{"compound": "loellingite iron diarsenide", "system": "neutral arsenic-on-iron antisite defect (As_{Fe}), Fe-rich environment, 24 atoms per supercell", "method": "PET-OMat-S (machine-learned potential)", "E_f [eV]": 3.37}
{"compound": "Ga2Al4PAs5", "space_group": "P3m1", "system": "Ge substituting for As (site 5 of 5), 1 in 15", "method": "DFT (LDA)", "lattice constant a [Å]": 3.938, "c-axis length [Å]": 19.55, "average of the 4 shortest interatomic distances from the doping site [Å]": 2.411, "ΔV/V (per-atom volumes) [%]": 0.142}
{"compound": "Mo1 S3 Se1 W1", "space_group": "Pm", "system": "sheet, N = 3 layers", "method": "DFT (LDA)", "remark": "doubtful", "CBM depth below vacuum [eV]": 5.22}
{"compound": "monoclinic zirconium dioxide", "space_group": "P2₁/c", "system": "(0 0 1) face, film thickness 10.4 Å", "method": "SCAN", "CBM depth below vacuum [eV]": 3.36, "measured": "ZrO2 (phase not stated): electron affinity 2.07 eV"}
{"compound": "CuPt-ordered Ga₂PAs", "space_group": "R3m", "system": "neutral phosphorus monovacancy (V_{P}), 28-site supercell, all Δμ = 0 relative to the elemental phases", "method": "DFT-PBE", "E_f [eV]": 2.18}
{"compound": "CsPbBr2Cl", "space_group": "P4/mmm", "method": "DFT-PBEsol", "mean atomic volume [Å³ per atom]": 38.9}
{"compound": "Ag2 Al2 Cu1", "space_group": "Immm", "method": "DFT-PBE", "bulk elastic modulus [GPa]": 97}
{"compound": "KO₃Cl phase II", "system": "barium dopant on a potassium site (Ba_{K}), substitution level 1/7", "method": "DFT-PBE", "computed largest eigenvalue gap in the neighborhood of the Fermi level [eV]": 4.527, "computed HOMO-LUMO energy gap ΔE_HL [eV]": 0.000, "measured": "undoped KO3Cl (P21/m): band gap 8.0 eV (reflection and photoemission yield spectra)"}
{"compound": "CsO3Cl", "space_group": "Pmn21", "system": "(100) surface, 13.1 Å film", "method": "DFT-PBEsol", "ionization energy [eV]": 6.26}
{"compound": "Cu3 Ir3 Ni2 Pt1", "space_group": "P31m", "method": "SCAN", "total magnetic moment per atom [μB per atom]": 0.27}
{"compound": "Mo1 N2 Nb1", "space_group": "P-6m2", "system": "(11-20) face, film thickness 8.8 Å", "method": "DFT-PBE", "remark": "doubtful: it includes the strain energy of another functional's geometry", "surface energy per unit area [J/m^2]": 1.66}
{"compound": "Cr1 Mo2 N4 W1", "space_group": "P-3m1", "system": "neutral molybdenum-on-chromium antisite defect (Mo_{Cr}), 32-site supercell, all Δμ = 0 relative to the elemental phases", "method": "DFT (r2SCAN)", "remark": "doubtful: it includes the strain energy of another functional's geometry", "E_f [eV]": 0.20}
{"compound": "Al5 Ga3 P4 Sb4", "space_group": "R3m", "system": "neutral gallium monovacancy (V_{Ga}) (site 2 of 3), calculated in a cell of 48 atoms", "method": "PBE+D3(BJ)", "remark": "doubtful", "total spin moment m_s of the cell [μ_B]": 0.002, "highest spin moment of any atom [μ_B]": 0.001}
{"compound": "CoAg2Cu", "space_group": "C2/m", "method": "DFT-PBEsol", "remark": "without LO-TO splitting", "maximum zone-center phonon frequency (no LO-TO splitting) [1/cm]": 236}
{"compound": "Ga1 In5 Se3 Te3", "space_group": "Cm", "system": "sheet, 1-layer slab", "method": "r²SCAN+D3(BJ)", "ionization energy [eV]": 5.84}
{"compound": "Ca1 Ga4 O7", "space_group": "C2/c", "system": "neutral gallium monovacancy (V_{Ga}) (site 1 of 2), calculated in a cell of 24 atoms", "method": "DFT-PBE", "remark": "doubtful", "total spin moment m_s of the cell [μ_B]": 3}
{"compound": "hafnia", "system": "(100) film, approx. thickness 12 Å, Se instead of the outermost O", "method": "HSE06@PBE", "CBM depth below vacuum [eV]": 4.40}
{"compound": "Hf1 Pt1 Si1", "space_group": "Pnma", "system": "(0 1 0) face, film thickness 3.9 Å", "method": "DFT (r2SCAN)", "surface energy per unit area [J/m^2]": 2.17}
{"compound": "C3 Si1", "space_group": "Imm2", "method": "GFN1-xTB (tight binding)", "mean atomic volume [Å³ per atom]": 8.4}
{"compound": "Se1 Te1 Zr1", "space_group": "P-6m2", "method": "PBE+D3(BJ)", "D(E) averaged from about 0.4 eV below to about 0.4 eV above E_F [states/eV per atom]": 0.523}
{"compound": "Mo1 Re1 S8 Sn2", "space_group": "P3m1", "method": "PBE+D3(BJ)", "D(E) averaged from about 0.4 eV below to about 0.4 eV above E_F [states/eV per atom]": 0.221}
{"compound": "Al2 Ba1 Mg2", "space_group": "Cm", "system": "mercury dopant on an aluminum site (Hg_{Al}) (next to 3 Al and 3 Mg), substitution level 1/12", "method": "DFT-PBE", "D(E) averaged from about 0.4 eV below to about 0.4 eV above E_F [states/eV per atom]": 0.578}
{"compound": "RhCuAl4", "space_group": "I422", "system": "neutral Al-on-Cu antisite, 24-atom cell, from the pure elements", "method": "TPSS", "remark": "doubtful: it includes the strain energy of another functional's geometry", "E_f [eV]": 0.42}
{"compound": "Mo1 S8 W3", "space_group": "R3m", "system": "sheet, N = 2 layers", "method": "PBE+D3(BJ)", "cleavage energy [J/m^2]": 0.57}
{"compound": "cobalt trifluoride", "space_group": "R-3c", "system": "(10-10) face, film thickness 4.4 Å", "method": "DFT-PBE", "remark": "not the ground state", "surface energy per unit area [J/m^2]": 0.12}
{"compound": "Ge1 O8 Ti3", "space_group": "C222", "system": "nitrogen dopant on an oxygen site (N_{O}) (site 1 of 3), 4.17% N-doped", "method": "DFT-PBEsol", "total spin moment m_s of the cell [μ_B]": 1, "highest spin moment of any atom [μ_B]": 0.497}
{"compound": "C7 Ge1", "space_group": "P-43m", "system": "neutral carbon monovacancy (V_{C}) (next to 3 C and 1 Ge), Ge-rich environment, 64 atoms per supercell", "method": "DFT-PBE", "remark": "doubtful", "E_f [eV]": 0.15}
{"compound": "tetratantalum hafnium pentacarbide", "space_group": "R-3m", "system": "nitrogen dopant on a carbon site (N_{C}) (site 1 of 3), 5% N-doped", "method": "optB88-vdW", "D(E) averaged from about 0.4 eV below to about 0.4 eV above E_F [states/eV per atom]": 0.273}
{"compound": "Al3 In3 S7", "space_group": "Pm", "method": "DFT (r2SCAN)", "remark": "doubtful: it includes the strain energy of another functional's geometry", "ΔH_f [eV atom⁻¹]": -0.86}
{"compound": "Al4 As2 In1 P3", "space_group": "R3m", "system": "(11-20) face, film thickness 6.0 Å", "method": "r²SCAN+rVV10", "CBM depth below vacuum [eV]": 4.98}
{"compound": "RuGeS", "space_group": "Pmn21", "system": "neutral S interstitial, 24-atom cell", "method": "DFT (r2SCAN)", "computed HOMO-LUMO energy gap ΔE_HL [eV]": 0.158}
{"compound": "hafnium titanate", "space_group": "Pmma", "system": "(1 0 0) face, film thickness 5.8 Å", "method": "WC", "ionization energy [eV]": 6.60}